Task: estimate the DFT (r2SCAN) result for CoNi5 (space group P-62m).
Answer: volume 10.5 Å³/atom

Task: estimate the DFT (r2SCAN) result for SrLa2SnTe2 (space group P-3m1).
Answer: volume 36.4 Å³/atom

Q: What does r2SCAN+rVV10 give for Sc2S9 (space group C2/c)?
A: The volume is 23.2 Å³/atom.

Task: estimate the DFT (r2SCAN) result for Cu4MoO5 (space group P21).
Answer: volume 13.1 Å³/atom

Task: estimate the r2SCAN+rVV10 result for CuCo2Se3 (space group P-3m1).
Answer: volume 17.4 Å³/atom

Q: What does r2SCAN+U give for Cu3FeO6 (space group Ibca)?
A: The volume is 10.0 Å³/atom.

Task: estimate the HSEsol result for ST12 Ge.
Answer: volume 20.1 Å³/atom
Measurements on it find a volume of 20.45 Å³/atom (diffraction).

Task: estimate the DFT (r2SCAN) result for LiTiFeGa (space group F-43m).
Answer: volume 13.6 Å³/atom

Q: What does r2SCAN+rVV10 give for VPt2Sb3 (space group Imm2)?
A: The volume is 21.1 Å³/atom.

Q: What does DFT (r2SCAN) give for Sr2MgIn2N4 (space group P4/mmm)?
A: The volume is 21.5 Å³/atom.

Q: What does DFT (r2SCAN) give for WFe3 (space group Cmcm)?
A: The volume is 12.6 Å³/atom.

Q: What does r2SCAN+rVV10 give for GeV3OS4 (space group P-1)?
A: The volume is 16.3 Å³/atom.

Q: What does DFT (r2SCAN) give for YAu3O6 (space group C2/m)?
A: The volume is 13.5 Å³/atom.

Q: What does DFT (r2SCAN) give for CoTi2WN5 (space group Pm) (NSP calculation)?
A: The volume is 10.1 Å³/atom.

Task: estimate the r2SCAN+U result for NiSc2O5 (space group P42/mbc).
Answer: volume 10.8 Å³/atom

Task: estimate the r2SCAN+rVV10 result for Ga2SnO3 (space group C2/m) (NSP calculation).
Answer: volume 13.4 Å³/atom